First-principles data

According to r²SCAN, tetragonal zinc(II) oxide (ZnO) [No. 136] has a computed lowest direct bandgap of 1.193 eV. When ZnO (P63mc) is measured, the band gap is 3.3 eV (298 K).

At the PET-OMAD-S (machine-learned potential) level, ZrGeO4 [Pmn21] (+3% biaxial strain in the (100) plane, other dimensions held) shows an energy difference ΔE with respect to the unstrained lattice of 25.50 meV per atom and an average in-plane normal stress (+ tensile, − compressive) of 11.33 GPa.

At the HSE06@PBE level, monoclinic ZnCd2MgO4 [No. 6] (+1.6% biaxial strain in the (100) plane) shows a computed lowest direct bandgap of 2.055 eV.

According to PBEsol, NaLiFe2F6 [Amm2] (-0.5% uniaxial strain along [100]) has a volume of 10.6 Å³/atom.

At the PBEsol level, trigonal In2Al4As4BiP [No. 156] (at 6 GPa) shows a density of electronic states g(E) within roughly 0.4 eV on either side of the Fermi level of 0.145 states/eV per atom.

According to MEAM (force field), tetragonal Ni2FeMn [No. 119] (+1.2% biaxial strain in the (001) plane) (remark: not the ground state) has an energy difference ΔE with respect to the unstrained lattice of 2.082 meV per atom and an average in-plane normal stress (+ tensile, − compressive) of 2.320 GPa.

According to TPSS, cubic ZrMg4N4 [No. 215] (+1.5% biaxial strain in the (001) plane) has a computed electronic band gap of 2.29 eV.

At the PET-OMat-S (machine-learned potential) level, orthorhombic Si5C3Ge2 [No. 44] shows a formation enthalpy of 0.13 eV atom⁻¹.

At the MACE-MPA-0 (machine-learned potential) level, hexagonal zinc(II) sulfide (ZnS) [No. 194] shows a Hill shear modulus of 16.54 GPa, an aggregate Young's modulus Y (VRH) of 46.83 GPa and a relative energy E_rel vs. the P63mc (form 1) polymorph of 319.4 meV per atom. In the lab, ZnS (phase not stated) shows a Young's modulus of 75 GPa (single crystal). In the lab, ZnS (sphalerite, F-43m) shows a shear modulus of 32.3 GPa (isotropic polycrystalline average).

At the r²SCAN level, hexagonal rhenium diboride [No. 194] (+2% uniaxial strain along [1-100]) (remark: without LO-TO splitting) shows a maximum zone-center phonon frequency (no LO-TO splitting) of 793 cm-1.

At the PBEsol level, cubic perovskite barium ruthenate [No. 221] shows a density ρ of 7.594 g/cm³, an average nearest-neighbour interatomic distance of 2.150 Å, a length of lattice vector a of 3.971 Å and an average distance from the Ba site to its 12 nearest neighbors of 2.808 Å. As measured, it has a = 4.006 Å (powder X-ray diffraction).

According to PBEsol, a two-dimensional (2D) nanosheet of SnHfSe4 (+1% biaxial strain in its plane) has a computed electronic band gap of 0.00 eV.

According to PBE, trigonal strontium zinc oxide (SrZnO2) [No. 156] (at 0.5 GPa) has a computed electronic band gap of 1.26 eV. When SrZnO2 (Pnma) is measured, the band gap is 3.95 eV (nanostructure, optical absorption edge).

At the PBE level, tetragonal NbBiBa2O6 [No. 123] (at 1.5 GPa) shows a volume of 16.0 Å³/atom.

According to LDA, tetragonal AuMn2Ge [No. 123] has a magnetization M of 0.00 μB per atom.

At the PET-MAD-S 1.6 (machine-learned potential) level, cubic AgYCs2F6 [No. 225] (+1.5% biaxial strain in the (110) plane) shows an energy difference ΔE with respect to the unstrained lattice of 1.495 meV per atom and an average in-plane normal stress (+ tensile, − compressive) of 0.805 GPa.